[r2SCAN] zirconium iron silicide (ZrFeSi) in Pnma: shear modulus = 97 GPa, Young's modulus = 240 GPa
[r2SCAN] ScMgCo4B4 in Cmmm: volume = 9.9 Å³ per atom
[HSE06] chromium uranium oxide (Cr2UO6) in P-31m: computed band gap = 2.74 eV
[r2SCAN+U] distorted infinite-layer CaFeO2, Al_i: change of the cell's net moment with one Al atom added = 1 μB
[r2SCAN+rVV10] barium lead titanium oxide (BaPb7Ti12O32) in Cm, (11-2) surface: surface energy = 0.66 J/m²
[the study of adsorption in HSE06+D4 (starting from r2SCAN's structures)] Zr2V2C3 in C2/m, (31-1) surface: adsorption energy of H by HSE06+D4 = -1.36 eV
[r2SCAN] intermetallic SrAg in Pnma: volume = 31.6 Å³ per atom; vs expt.: volume 31.64 Å³/atom (diffraction)
[r2SCAN] hexagonal Laves phase HfFe2: energy of the cheapest swap of two unlike atoms = 2.11 eV
[HSE06] barium titanium niobium oxide (BaTi2Nb2O6) in P4/mmm: volume = 12.4 Å³ per atom
[r2SCAN] η-Mn3N2: volume = 10.6 Å³ per atom
[r2SCAN+rVV10] Cd2ZnSe3 in Imm2: magnetic moment = 0.00 μB per atom
[r2SCAN] zirconium telluride (Zr2Te) in C2/m: shear modulus = 39 GPa, Young's modulus = 98 GPa
[r2SCAN+rVV10] barium chromium oxide (BaCrO4) in Pnma: formation energy = -2.63 eV per atom; vs expt.: formation enthalpy -1428 kJ/mol (298 K)
[r2SCAN] intermetallic TiFe14Al in Cmmm: elongation of the equilibrium shape = 1.03, flatness of the equilibrium shape = 1.025, mean surface energy of the equilibrium shape = 2.45 J/m², formation energy of a 5 nm particle = 0.150 eV per atom, sphericity of the equilibrium shape = 0.97
[r2SCAN+rVV10] intermetallic SrEu2Zn in Cmcm: magnetic moment = 4.00 μB per atom
[r2SCAN] intermetallic Nb2AuAl3 in P63/mmc: density = 8.03 g/cm³, energy above competing phases = -84 meV/atom, cohesive energy = 5.03 eV/atom, states at Fermi level = 0.28 per eV per atom
[r2SCAN0] calcium magnesium nickel oxide (Ca7Mg24NiO32) in Fmmm: density = 3.68 g/cm³, energy above competing phases = 95 meV/atom
[r2SCAN] intermetallic Pd12GaBi3(112) surface in P4/mmm: surface energy = 1.12 J/m²
[r2SCAN] Mg2In2Te5 in P-3m1: energy of the cheapest swap of two unlike atoms = 0.04 eV
[r2SCAN+rVV10] HfSe2S(102) surface in P21/m: surface energy = 0.33 J/m²
[HSE06] Li2HgSiSe4 in Pmn21: computed least direct gap = 2.45 eV, computed band gap with spin-orbit coupling = 2.34 eV
[G₀W₀@r2SCAN, with the vacuum from r2SCAN] Li2SnTeO6(100) surface in Pnn2: electron affinity by G0W0 = 4.70 eV, ionisation energy by G0W0 at the most stable face = 9.75 eV
[r2SCAN+rVV10] Rb-microcline (RbAlSi3O8): shear modulus = 30 GPa, Young's modulus = 77 GPa
[r2SCAN] intermetallic Mg3AuGa3 in C2/m: bulk modulus = 57 GPa